First-principles data

HgBeTe2 (space group I-42d); HSE; calculated least direct gap: 1.90 eV; calculated band gap with spin-orbit coupling: 1.59 eV
Hf₃Zr₂Hg₂C₂N₂ (space group No. 166); GGA-PBEsol; formation energy: -1.16 eV per atom
forsterite (Mg₂SiO₄) (space group No. 62); a hybrid's calculation of manganese's light (HSE06 ΔSCF on r2SCAN+U's structure, scaled to measurement); energy of Mn²⁺'s emission: 1.97 eV
Zr17N18 (space group R-3m); r²SCAN (remark: the magnetic order is undecided); net magnetic moment: 0.03 μB per atom
AgSCN (space group No. 15); the study of doping limits (r2SCAN, against HSE06's band edges); n-type doping limit below the conduction-band bottom: 2.25 eV
Al₃TaO₇ (space group No. 2); r²SCAN; bulk modulus: 209 GPa
MgZnAl₄O₈ (space group No. 166), gap: G0W0, wavelength: 193, thickness: 500; r2SCAN with independent particles and G0W0's gap, at 193 nm; refractive index at 193 nm, if that lies below the direct gap: 1.78; birefringence at 193 nm, if that lies below the direct gap: 0.002
CuScTi₁₁O₂₄ (space group No. 2); r2SCAN+U; energy above competing phases: 33 meV/atom
YCuO3 (space group Pnma); r2SCAN+U; volume: 11.3 Å³ per atom
RbY2AgSe4 (space group Cmcm); r2SCAN+rVV10; bulk modulus: 48 GPa
KNbTe₂ (space group No. 8); HSE; calculated band gap: 1.02 eV
NiTc₂O₈ (space group No. 165); r2SCAN+U; swelling on filling with Li: -11.3 %; mean voltage on filling with Li: 2.67 V; energy above rivals once filled with Li: 56 meV per atom; Li atoms taken up per formula unit: 1; mean binding energy of Li in the voids: 2.67 eV
La4Ir11 (space group C2/m); r²SCAN; shear modulus: 63 GPa; Young's modulus: 170 GPa
Zr₃Ni(012) surface (space group No. 62), treated as non-magnetic; r²SCAN; surface energy: 1.95 J/m²
MnNiSi (space group No. 189); r²SCAN; density: 6.49 g/cm³; energy above competing phases: 5 meV/atom; cohesive energy: 4.70 eV/atom; states at Fermi level: 0.24 per eV per atom
Pb₂MgSe₃ (space group No. 164); the study of doping limits (r2SCAN+rVV10, against HSE06's band edges); p-type doping limit above the valence-band top: -1.08 eV; n-type doping limit below the conduction-band bottom: 0.24 eV